ordered SrHf0.5Zr0.5O3 (space group I4/m, no. 87)
functional: MACE-MPA-0 (machine-learned potential)
remark: doubtful: the cell and its end members may not have kept one structure
mixing energy relative to SrZrO3 and SrHfO3 in the I4/mcm structure: 0.896 meV per atom

GaSe (gallium selenide), As at the Se position in a sheet, 1 in 18
functional: r2SCAN
ionisation energy: 5.77 eV

Li3CaMnN3 (space group R-3), Sb substituting for Ca, 1 in 4
functional: PBE
substitutional energy: 3.95 eV

Ag2CuSn (space group Pmn21)
functional: PET-MAD-S 1.6 (machine-learned potential)
ΔEf: 0.09 eV/atom

ordered In0.75Ga0.25Se (space group Pm, no. 6)
functional: PBE+D3(BJ)
mean layer spacing: 8.195 Å

NbW2S5Se (space group Cm, no. 8), ultrathin sheet, 2 layers
functional: PBE+D3(BJ)
remark: doubtful
vacuum work function: 5.77 eV

InB2N3 (space group R-3c, no. 167), ultrathin sheet, 3 layers
functional: rev-vdW-DF2
average nearest-neighbor distance: 1.568 Å
geometric thickness (center to center of the outermost atoms): 6.491 Å
mean layer spacing: 3.200 Å

(110)-oriented NaPb surface (space group P4/mmm, no. 123), 11.9 Å film
functional: PBEsol
surface energy per unit area: 0.35 J/m²

In (indium) (space group I4/mmm, no. 139), (001) facet, 13.9 Å film
functional: PBE
vacuum work function: 3.95 eV
expt.: In (I4/mmm): work function 4.12 eV

HfTaC2 (space group P4/mmm)
functional: r2SCAN
unit-cell parameter a: 3.214 Å
c: 4.535 Å

Ga2AsI (space group Cm, no. 8)
functional: LDA
remark: doubtful: it includes the strain energy of another functional's geometry
ΔEf: -0.27 eV/atom

(010)-oriented In2AlP2Sb surface (space group Imm2, no. 44), 8.6 Å film
functional: r2SCAN+D4
remark: doubtful: it includes the strain energy of another functional's geometry
surface energy per unit area: 0.76 J/m²